DFT results

PBEsol predicts that O2Ti-B (-3% uniaxial strain along [010]) has a calculated smallest direct gap of 3.070 eV. In experiments on unstrained O2Ti (anatase, I41/amd), the smallest direct gap is 3.98 eV (experiment quoted from earlier work). PW91 gives tetragonal Co3GaGeMn3 in P4mm, No. 99 a net moment of 1.17 μB/atom. PBE predicts that L10 MnGa in P4/mmm (at 6 GPa) has a volume of 13.0 Å³/atom. GFN1-xTB (tight binding) gives orthorhombic ordered Sn0.25Si0.75 in Fmm2, No. 42 (remark: without LO-TO splitting) a top optical phonon of 473 cm-1.